Experimentally, Li2CuSn (F-43m) has a = 6.282 Å (diffraction). Calculations on Li₂CuSn in F-43m, No. 216 with RPBE yield a unit cell dimension a of 6.393 Å.
With LDA, we obtain for rs-GaN with 50 cation% Lu (stress-free, one quasi-random Ga24Lu24N48 cell) (remark: not checked against measurements) an a-axis length of 4.481 Å.
Calculations on wurtzite Zn₀.₆₇Mg₀.₃₃O doped with Ge (2.08% of cation sites), charge-compensated by cation vacancies (2.08% of cation sites) (stress-free, one quasi-random Zn30Mg16GeO48 cell) with r2SCAN+rVV10 (remark: not checked against measurements) yield an a-axis length of 3.244 Å and a c of 5.149 Å.
With LDA, we obtain for wurtzite-structure AlN with 33.3% of its cation sites occupied by Lu (stress-free, one quasi-random Al32Lu16N48 cell) (remark: not checked against measurements) an a-axis length of 3.290 Å and a c of 5.053 Å.
Calculations on RP-phase Sr₂SnO₄ (stress-free, space group P42/ncm, the ideal Ruddlesden-Popper cell's axes a ≤ b) with PBEsol yield a unit-cell dimension a of 4.094 Å, a b lattice parameter of 4.094 Å, a lattice constant c of 12.356 Å and a unit-cell volume per formula unit (V/Z) of 103.55 Å3.
Calculations on wurtzite GaN with Mg on 25% of the cation sites and Si on 25% of the cation sites (stress-free, one quasi-random Ga24Mg12Si12N48 cell) with r2SCAN+rVV10 (remark: not checked against measurements) yield an a-axis length of 3.160 Å and a c of 5.088 Å.
Calculations on a NaCl-type MgO–BeO superlattice with (111) orientation (1 and 1 cation planes in turn, stress-free, space group R32, pseudocubic axes a ≤ b ≤ c) with PBEsol (remark: not checked against measurements; the rock-salt cell is probably only metastable; the structure is a saddle, not a minimum) yield a unit-cell dimension a of 3.975 Å, a b lattice parameter of 3.975 Å, a lattice constant c of 3.975 Å, a unit-cell volume per formula unit (V/Z) of 15.70 Å3 and a largest cell-angle deviation Δθ_max from 90° of 0.5 deg.
In the lab, ZnTe (F-43m) shows a = 6.104 Å (zincblende, 298 K). With HSE06 (as a correction to r2SCAN forces), we obtain for sphalerite ZnTe a unit cell dimension a of 6.138 Å.
Calculations on polar orthorhombic (Pca21) ZrO2 with Y on 6.25% of the cation sites and Ta on 6.25% of the cation sites ((001) film at 0% biaxial strain, one quasi-random Zr28Y2Ta2O64 cell) with r2SCAN+rVV10 (remark: not checked against measurements) yield an a-axis length of 5.274 Å, a unit-cell parameter b of 5.069 Å and a c of 5.091 Å.
With PBEsol, we obtain for scandium-doped wurtzite GaN, 33.3% of cation sites, column-ordered along the c direction (stress-free, Ga32Sc16N48 cell) an a-axis length of 3.299 Å and a c of 5.194 Å.
With r2SCAN+rVV10, we obtain for wurtzite Al0.67Sc0.33N with Mg on 4.17% of the cation sites and Hf on 4.17% of the cation sites (stress-free, one quasi-random Al28Sc16Hf2Mg2N48 cell) (remark: not checked against measurements) an a-axis length of 3.298 Å and a c of 4.994 Å.
Calculations on TiO₂ (anatase, 8 f.u. cell, 1 Sn in place of Ti) ((001) film at 0% biaxial strain, space group P-42m, the ideal anatase cell's axes a ≤ b) with r2SCAN+rVV10 (remark: not checked against measurements) yield a unit-cell dimension a of 3.792 Å, a b lattice parameter of 3.792 Å, a lattice constant c of 9.702 Å and a unit-cell volume per formula unit (V/Z) of 34.88 Å3.